Computed values

With PBE, we obtain for W2IrCu [Pmm2] a density of states within about 0.2 eV of the Fermi level of 0.661 states/eV per atom and a mean Fermi velocity of 3.944 10⁵ m/s.
With PBEsol, we obtain for bcc Mo (at 7.5 GPa) a density of states within about 0.2 eV of the Fermi level of 0.613 states/eV per atom, a mean Fermi velocity of 8.193 10⁵ m/s, a shear modulus (Hill average) of 134.6 GPa, a Young's modulus (Hill average) of 353.0 GPa, an elastic constant C11 of 538.7 GPa and an elastic constant C12 of 199.1 GPa. In experiments on Mo (Im-3m) at ambient pressure, the shear modulus is 126 GPa (polycrystal, 293 K). In experiments on Mo (bcc, Im-3m) at ambient pressure, the Young's modulus is 320 GPa and the C11 is 460 GPa. In experiments on Mo (body-centered cubic, Im-3m) at ambient pressure, the C12 is 163 GPa (quoted earlier experiment).
With r2SCAN, we obtain for face-centered cubic Ir a density of states within about 0.2 eV of the Fermi level of 0.877 states/eV per atom, a mean Fermi velocity of 8.174 10⁵ m/s, a Drude plasma energy (mean over directions) of 10.82 eV and a resistivity times mean free path, ρλ (mean over directions) of 3.714 10⁻¹⁶ Ω m². When Ir (Fm-3m) is measured, the product of resistivity and mean free path is 3.8 10⁻¹⁶ Ω m² (film, 295 K, by Fuchs' model, Fuchs-Sondheimer fit of resistivity against thickness).
Calculations on Ga3N2P [P3m1] with r2SCAN yield a density of states within about 0.2 eV of the Fermi level of 0.057 states/eV per atom, a resistivity times mean free path, ρλ (mean over directions) of 86.06 10⁻¹⁶ Ω m² and a resistivity times mean free path, ρλ (in the basal plane) of 68.74 10⁻¹⁶ Ω m².
With PBEsol, we obtain for hexagonal CoTe [P6_3/mmc] (remark: doubtful) a density of states within about 0.2 eV of the Fermi level of 0.790 states/eV per atom and a Drude plasma energy (in the basal plane) of 4.766 eV.
With WC, we obtain for D022 NbAl3 a density of states within about 0.2 eV of the Fermi level of 0.163 states/eV per atom and a mean Fermi velocity of 2.927 10⁵ m/s.
Calculations on trigonal CaGaSnH [P3m1] (on the lattice of CaGaGeH) with WC yield a density of states within about 0.2 eV of the Fermi level of 0.026 states/eV per atom.
Calculations on orthorhombic ZrNb3C4 [Pmmm] with LDA (VWN) yield a density of states within about 0.2 eV of the Fermi level of 0.366 states/eV per atom.